[r2SCAN] niobium oxynitride [No. 11]: volume = 10.8 A^3/atom [measured: NbON (P21/c): volume = 10.65 Å³/atom (diffraction)]
[r2SCAN] Ti2MnCoRh2Ga2 [No. 115]: volume = 13.8 A^3/atom
[r2SCAN] HfTiNbPd [No. 99]: volume = 17.6 A^3/atom
[r2SCAN] MgAg3Al [No. 14]: volume = 17.0 A^3/atom
[r2SCAN] Sr3Ir2Ga3 [No. 63]: volume = 24.4 A^3/atom
[r2SCAN] CaEu2Cu2O6 [No. 15]: volume = 12.6 A^3/atom [measured: volume = 12.38 Å³/atom (diffraction)]
[r2SCAN] WFeP2 [No. 194]: volume = 13.4 A^3/atom
[r²SCAN+rVV10] YCuTe2 [No. 62]: volume = 27.9 A^3/atom